| Crystal | Space group | System | measured | Method | Remark | Result |
|---|---|---|---|---|---|---|
| monoclinic SnGeSSe | Pm, No. 6 | - | - | r2SCAN+rVV10 | - | lattice constant a 4.529 angstrom; b-axis lattice constant 3.879 angstrom; cell parameter along the c axis 10.97 angstrom; interaxial angle β in the conventional cell 90.31 degrees |
| orthorhombic Ga₄AlN₅ | Imm2, No. 44 | B(Ga) defect (site 2 of 2), 25% B-doped | - | HSE06 hybrid DFT | - | lattice constant a 3.036 angstrom; b-axis lattice constant 15.18 angstrom; cell parameter along the c axis 4.313 angstrom; average distance from the dopant site to its 4 nearest neighbors 1.667 angstrom; volume change per atom -11.03 % |
| tetragonal KCu₄S₃ | P4/mmm, No. 123 | Ba(K) defect, substitution level 1/4 | - | r2SCAN meta-GGA | - | lattice constant a 3.856 angstrom; cell parameter along the c axis 9.260 angstrom; average distance from the dopant site to its 20 nearest neighbors 3.575 angstrom; volume change per atom -0.466 % |
| MoMn2Co | Fm-3m | - | - | DFT (PBEsol) | doubtful | lattice constant a 5.773 angstrom |
| lanthanum stannate pyrochlore | - | Br(O) defect (next to 4 La), substitution level 1/28 | - | r2SCAN meta-GGA | - | lattice constant a 10.92 angstrom; average distance from the dopant site to its 4 nearest neighbors 2.757 angstrom; volume change per atom 5.428 % |
| rhombohedral W₂S₃Te | R3m, No. 160 | - | - | r2SCAN+D3(BJ) | - | lattice constant a 3.254 angstrom; cell parameter along the c axis 38.56 angstrom; calculated density 8.332 g/cc; nearest-neighbor distance averaged over all atoms 2.464 angstrom; avg. distance from Te to its 3 NNs 2.698 angstrom |
| Hf6FeSe2 | P31m | Cl substituting for Se, 1 in 6 | - | r2SCAN meta-GGA | - | lattice constant a 7.480 angstrom; cell parameter along the c axis 3.448 angstrom; average distance from the dopant site to its 9 nearest neighbors 2.883 angstrom; volume change per atom -0.202 % |
| BiIn2SbTe6 | Pm | - | - | r2SCAN+D3(BJ) | - | lattice constant a 7.440 angstrom; b-axis lattice constant 4.300 angstrom; cell parameter along the c axis 10.51 angstrom; calculated density 6.742 g/cc; nearest-neighbor distance averaged over all atoms 2.969 angstrom; interaxial angle β in the conventional cell 103.8 degrees |
| InAl5N5As | P3m1 | Si substituting for In, 1 in 4 | - | DFT (PBEsol) | - | lattice constant a 3.156 angstrom; cell parameter along the c axis 17.57 angstrom; average distance from the dopant site to its 4 nearest neighbors 1.767 angstrom; volume change per atom -1.283 % |
| tetragonal TaW₂Mo₃ | P4/mmm, No. 123 | - | - | r2SCAN meta-GGA | - | lattice constant a 3.175 angstrom; cell parameter along the c axis 9.553 angstrom |
| cubic strontium titanate | - | - | a = 3.905 Å (cubic perovskite, above 105 K) | HSE06 hybrid DFT | - | lattice constant a 3.895 angstrom |
| cubic LiZrPdIn | F4̄3m, No. 216 | Hg(In) defect, substitution level 1/8 | - | r2SCAN meta-GGA | - | lattice constant a 6.511 angstrom; average distance from the dopant site to its 8 nearest neighbors 2.821 angstrom; volume change per atom 0.036 % |
| rhombohedral PdNi₃GeSi₃ | R3, No. 146 | Au(Pd) defect, substitution level 1/4 | - | r2SCAN meta-GGA | - | lattice constant a 6.468 angstrom; cell parameter along the c axis 8.292 angstrom; average distance from the dopant site to its 13 nearest neighbors 2.729 angstrom; volume change per atom 1.438 % |
| tetragonal aluminum monoxycarbide | I4̄2d, No. 122 | S(O) defect, substitution level 1/8 | - | r2SCAN meta-GGA | - | lattice constant a 4.492 angstrom; cell parameter along the c axis 9.222 angstrom; average distance from the dopant site to its 4 nearest neighbors 2.217 angstrom; volume change per atom 4.397 % |
| bcc gold | - | Be(Au) defect, substitution level 1/32 | - | r2SCAN meta-GGA | - | lattice constant a 3.265 angstrom; average distance from the dopant site to its 8 nearest neighbors 2.608 angstrom; volume change per atom -1.229 % |
| orthorhombic Y₃Rh | Pnma, No. 62 | - | a = 7.177, b = 9.466, c = 6.345 Å (powder X-ray diffraction, on the paper's own axes) | r2SCAN meta-GGA | - | lattice constant a 7.177 angstrom; b-axis lattice constant 9.514 angstrom; cell parameter along the c axis 6.391 angstrom; calculated density 5.626 g/cc; nearest-neighbor distance averaged over all atoms 2.800 angstrom; minimum distance between any two atoms 2.754 angstrom |
| Pt2CuAl | P4/mmm | Li substituting for Pt, 1 in 16 | - | r2SCAN meta-GGA | - | lattice constant a 3.957 angstrom; cell parameter along the c axis 3.501 angstrom; average distance from the dopant site to its 12 nearest neighbors 2.683 angstrom; volume change per atom -0.332 % |
| tetragonal Zr₄PtCu | P4/mmm, No. 123 | - | - | r2SCAN meta-GGA | - | lattice constant a 3.307 angstrom; cell parameter along the c axis 10.84 angstrom; calculated density 8.739 g/cc; nearest-neighbor distance averaged over all atoms 2.876 angstrom; minimum distance between any two atoms 2.875 angstrom |
| hexagonal Hf₂IrAl₃ | P6₃/mmc, No. 194 | - | - | r2SCAN meta-GGA | - | lattice constant a 5.220 angstrom; cell parameter along the c axis 8.407 angstrom |
| monoclinic CaTiGeO₅ | C2/c, No. 15 | vanadium replacing Ti, substitution level 1/4 | - | r2SCAN meta-GGA | - | lattice constant a 6.627 angstrom; b-axis lattice constant 8.883 angstrom; cell parameter along the c axis 7.093 angstrom; average distance from the dopant site to its 6 nearest neighbors 1.948 angstrom; volume change per atom -1.042 % |
| orthorhombic SrMgH₄ | Cmc2₁, No. 36 | Ba(Sr) defect, substitution level 1/8 | - | DFT (PBEsol) | - | lattice constant a 3.971 angstrom; b-axis lattice constant 13.33 angstrom; cell parameter along the c axis 5.522 angstrom; average distance from the dopant site to its 10 nearest neighbors 2.663 angstrom; volume change per atom 1.157 % |
| 4H-silicon carbide | - | Be(Si) defect (site 1 of 2), substitution level 1/36 | - | r2SCAN meta-GGA | - | lattice constant a 3.074 angstrom; cell parameter along the c axis 10.09 angstrom; average distance from the dopant site to its 4 nearest neighbors 1.911 angstrom; volume change per atom -0.143 % |
| YSc₂Ni₃ | - | thin (110)-oriented layer, ≈9-Å-thick layer | - | DFT (PBEsol) | - | lattice constant a 4.512 angstrom; b-axis lattice constant 9.594 angstrom; nearest-neighbor distance averaged over all atoms 2.562 angstrom; thickness between the outermost atoms 7.235 angstrom |
| tetragonal Ca₄PdAg | P4/mcc, No. 124 | Ni(Pd) defect, substitution level 1/4 | - | r2SCAN meta-GGA | - | lattice constant a 7.272 angstrom; cell parameter along the c axis 6.627 angstrom; average distance from the dopant site to its 10 nearest neighbors 3.091 angstrom; volume change per atom -0.691 % |
| In3Al5P6As2 | Pm | Hf substituting for In (site 2 of 3), 1 in 6 | - | r2SCAN meta-GGA | - | lattice constant a 6.966 angstrom; b-axis lattice constant 4.025 angstrom; cell parameter along the c axis 13.28 angstrom; average distance from the dopant site to its 4 nearest neighbors 2.517 angstrom; volume change per atom -0.046 % |
| tetragonal Ni₁₁SbGe₄S₁₆ | I4̄m2, No. 119 | - | - | r2SCAN meta-GGA | - | lattice constant a 7.277 angstrom; cell parameter along the c axis 20.92 angstrom |
| CaLaS2 | P4/mmm | - | - | r2SCAN meta-GGA | - | lattice constant a 4.102 angstrom; cell parameter along the c axis 5.822 angstrom; calculated density 4.120 g/cc; nearest-neighbor distance averaged over all atoms 2.901 angstrom; minimum distance between any two atoms 2.901 angstrom |
| tetragonal La₂MoO₆ | I4₁/acd, No. 142 | Ge(Mo) defect, substitution level 1/4 | - | r2SCAN meta-GGA | - | lattice constant a 5.793 angstrom; cell parameter along the c axis 32.03 angstrom; average distance from the dopant site to its 4 nearest neighbors 1.766 angstrom; volume change per atom -0.523 % |
| alpha-MoB2 | P6/mmm | N substituting for B, 2.78% N | - | r2SCAN meta-GGA | - | lattice constant a 3.042 angstrom; cell parameter along the c axis 3.290 angstrom; average distance from the dopant site to its 3 nearest neighbors 1.563 angstrom; volume change per atom 0.617 % |
| tetragonal Rh₅Ge₇ | I4mm, No. 107 | - | - | r2SCAN meta-GGA | - | lattice constant a 8.004 angstrom; cell parameter along the c axis 6.067 angstrom |
| monoclinic Ge₂S₃Se | Cm, No. 8 | - | - | r2SCAN+D3(BJ) | - | lattice constant a 10.79 angstrom; b-axis lattice constant 5.919 angstrom; cell parameter along the c axis 6.009 angstrom |
| tetragonal MnFeCo₂ | I4̄m2, No. 119 | Ni(Co) defect (site 2 of 2), 6.25% Ni-doped | - | DFT (PBEsol) | doubtful | lattice constant a 3.471 angstrom; cell parameter along the c axis 6.967 angstrom; average distance from the dopant site to its 12 nearest neighbors 2.466 angstrom; volume change per atom 0.156 % |